NaCa4(BO3)3 (Ama2): calculated and measured properties

Density: calculated: r²SCAN 3.09 g/cm³ | measured: 3.056 g/cm³ (polycrystal, X-ray density, powder X-ray diffraction)
Volume: calculated: r²SCAN 11.36 Å³/atom | measured: 11.50 Å³/atom (295 K, diffraction)